Calculated properties

r2SCAN+U+rVV10, with HSE06's ε∞ predicts that CdI2-type cobalt dibromide has a low-frequency dielectric constant of 6.2. r2SCAN+rVV10 predicts that KTP-type thallium titanyl phosphate has a low-frequency dielectric constant of 24.9. r2SCANh predicts that monazite-type samarium(III) phosphate has a low-frequency dielectric constant of 10.7. Measurements on SmPO4 (P21/c) find a static permittivity of 11.1 (ceramic, microwave frequency). revPBE gives BaDy2CuO5 [Pnma, #62] a low-frequency dielectric constant of 24.5. Experimentally, it has a static permittivity of 14.9 (ceramic, microwave frequency). LDA gives body-centered tetragonal niobium(IV) oxide [I4_1/a, #88] a low-frequency dielectric constant of 55.9. Experimentally, it has a static permittivity of 17.5 (low-temperature tetragonal, along c, 298 K, IR reflectance oscillator fit). r2SCAN+rVV10 gives rocksalt barium monosulfide a low-frequency dielectric constant of 12.6. In experiments on BaS (Fm-3m), the static permittivity is 11.3. r2SCAN+D4 gives double perovskite strontium yttrium tantalate a low-frequency dielectric constant of 25.8. When Sr(Y0.5Ta0.5)O3 (alloy, perovskite) is measured, the static permittivity is 28 (ceramic, microwave frequency). HSEsol gives c-boron monophosphide a low-frequency dielectric constant of 8.5. Experimentally, it has a static permittivity of 11. PBE+D3 predicts that defect stannite HgIn2Te4 has a low-frequency dielectric constant of 17.0. Measurements on HgIn2Te4 (I-42m) find a static permittivity of 11.06 (defect stannite, single crystal, in the basal plane, 300 K, infrared reflectivity). HSE06+D3 predicts that rocksalt rubidium fluoride has a low-frequency dielectric constant of 5.9. When it is measured, the static permittivity is 6.48 (290 K). r2SCAN+rVV10, with HSE06's ε∞ gives CdCl2-type nickel dichloride a low-frequency dielectric constant of 5.2. r2SCAN+D3 predicts that trirutile magnesium ditantalate has a low-frequency dielectric constant of 30.5. In experiments on it, the static permittivity is 28 (ceramic, 298 K). HSEsol predicts that cubic scandium(III) oxide has a low-frequency dielectric constant of 14.0. When it is measured, the static permittivity is 14 (bixbyite). PBE+U gives inverse spinel cobalt gallate [Imma, #74] a low-frequency dielectric constant of 12.0. In the lab, CoGa2O4 (spinel, Fd-3m) shows a static permittivity of 9.2 (single crystal, 0.2-9.2 GHz). BLYP gives bismuth zinc oxyborate (Bi2ZnB2O7) [Pba2, #32] a low-frequency dielectric constant of 23.9. Experimentally, it has a static permittivity of 18.5 (orthorhombic, single crystal, 298 K, component eps22, constant stress). RPBE predicts that chalcostibite copper antimony disulphide has a low-frequency dielectric constant of 24.0. Experimentally, it has a static permittivity of 100 (295 K, at 10 GHz, along chain axis).